DFT results

DFT-LDA predicts that cubic GaSb (under biaxial strain of +2% in the (001) plane, other dimensions fixed) (remark: without LO-TO splitting) has a highest optical phonon frequency at Γ of 219 cm^-1. In the lab, unstrained GaSb (zinc blende, F-43m) shows a highest zone-centre phonon of 225.6 cm⁻¹ (Raman scattering).

GGA-PBEsol gives Ge3Si3N8 (No. 5) (uniaxial strain ε = -1.5% along [001]) an atomic volume of 10 Å³/atom.

MACE-MPA-0+D3(BJ) (machine-learned potential) gives cubic BaSnO3 (optimization started from an orthorhombic Pmmm cell) an atomic volume of 14 Å³/atom. Measurements on it find a volume of 13.87 Å³/atom (diffraction).

GGA-PBE predicts that CuCd (No. 227) has an atomic volume of 16 Å³/atom.

DFT-LDA gives ZnSnSi2O7 (No. 5) (remark: doubtful: it includes the strain energy of another functional's geometry) a formation energy from the elements of -2.6 eV atom⁻¹.

r2SCAN meta-GGA gives Au3Ag (Pm-3m) (on the lattice of Au3Zn) (remark: doubtful) a D(E) averaged from about 0.2 eV below to about 0.2 eV above E_F of 0.248 states/eV per atom and an average band velocity magnitude at E_F of 10.80 10⁵ m/s.

GFN1-xTB (tight binding) gives In3Ga5P8 (P3m1) an atomic volume of 24 Å³/atom.

DFT-LDA predicts that In2GaSb2Bi (No. 44) (uniaxial strain ε = -1.5% along [001]) has an atomic volume of 33 Å³/atom.

GGA-PBEsol predicts that hcp Ru (No. 194) (at 8 gigapascals) has a cell parameter a of 2.669 angstrom, a c of 4.223 angstrom, a crystal density of 12.88 g/cm^3, an average nearest-neighbor distance of 2.614 angstrom, a shortest Ru nearest-neighbour distance of 2.614 angstrom and a longest Ru–neighbour distance in the first coordination sphere of 2.669 angstrom. Measurements on Ru (P63/mmc) at ambient pressure find a = 2.71 Å (surface lattice constant of (0001)). Measurements on Ru (hcp, P63/mmc) at ambient pressure find a density of 12.41 g/cm³ (298 K).

DFT-LDA predicts that BiNbSe4 (No. 187) has a D(E) averaged from about 0.2 eV below to about 0.2 eV above E_F of 0.880 states/eV per atom.

GGA-PBEsol predicts that PbPdCo2O4 (P2/m) (+1.5% uniaxial strain along [010], other dimensions held) has a total energy per atom referenced to zero strain of 2.358 meV per atom and a uniaxial stress σ (positive in tension) of 4.643 GPa.

PBE0@PBE predicts that Ga2AlP3 (No. 119) has a theoretical minimum direct band gap of 3.175 eV.

GGA-PBE predicts that In3V3N8 (No. 6) has an electron band mass of 1.35 mₑ.

HSEsol predicts that half-Heusler YPtBi has a theoretical E_gap of 0.0 eV.

GFN1-xTB (tight binding) predicts that GeSi2N4 (No. 9) (under biaxial strain of +1% in the (010) plane, other dimensions fixed) has a total energy per atom referenced to zero strain of 2.879 meV per atom and an average in-plane normal stress (+ tensile, − compressive) of 4.186 GPa.

GGA-PBEsol gives HfZrSnGeO8 (No. 6) a hole conductivity effective mass (directional harmonic mean) of 1.729 mₑ.

DFT-LDA gives As2GaAl2N5 (R3m) a D(E) averaged from about 0.2 eV below to about 0.2 eV above E_F of 0.399 states/eV per atom.

EAM (force field) predicts that Fe2Co3Ni (No. 156) has a bulk modulus of 150 GPa.

MACE-MPA-0 (machine-learned potential) gives Cd2AgBiO4 (Pmc21) a formation energy from the elements of -0.9 eV atom⁻¹.

GGA-PBE gives Pb2ZrTiO6 (P4/mmm) (remark: doubtful) a hole conductivity effective mass (directional harmonic mean) of 0.464 mₑ.

GGA-PBEsol gives Au6GaSb (No. 25) a formation energy from the elements of 0.0 eV atom⁻¹.

r2SCAN meta-GGA predicts that HfTa2WC4 (No. 160) ((0001) biaxial strain, ε = -1%) has an atomic volume of 11 Å³/atom.

r2SCAN meta-GGA gives K3InCl6 (Fm-3m) an atomic volume of 32 Å³/atom. Experiment gives K3InCl6 (P21/c) a volume of 27.65 Å³/atom (295 K, diffraction).

GGA-PBE predicts that YTaO4 (No. 4) has a theoretical E_gap of 3.2 eV. In the lab, YTaO4 (phase not stated) shows an optical gap of 5.0 eV (luminescence excitation spectrum).

DFT-LDA predicts that NbMn2Al (No. 225) (spin-restricted) has a theoretical E_gap of 0.0 eV.

GGA-PBE predicts that Ba2ZrTiO6 (No. 225) ((110) biaxial strain, ε = -0.8%) has a total energy per atom referenced to zero strain of 1.839 meV per atom and an average in-plane normal stress (+ tensile, − compressive) of -2.651 GPa.

r2SCAN meta-GGA gives Nb2WMo (No. 10) ((100) biaxial strain, ε = -1.2%) an atomic volume of 17 Å³/atom.

HSE06@PBE gives Ba2YNbO6 (No. 225) a theoretical minimum direct band gap of 4.816 eV. As measured, it has a band gap of 3.8 eV (powder, diffuse reflectance).

GGA-PBE predicts that Ga5AlP6 (No. 6) has a formation energy from the elements of -0.5 eV atom⁻¹.

r2SCAN meta-GGA gives PTaF8 (Cmmm) (remark: doubtful) an electron band mass of 6.83 mₑ.

DFT-LDA predicts that Ti2TaCo6Pt3 (No. 25) has a formation energy from the elements of -0.5 eV atom⁻¹.

PBE+D3 predicts that Sn3Ge3As8 (No. 146) has an atomic volume of 26 Å³/atom.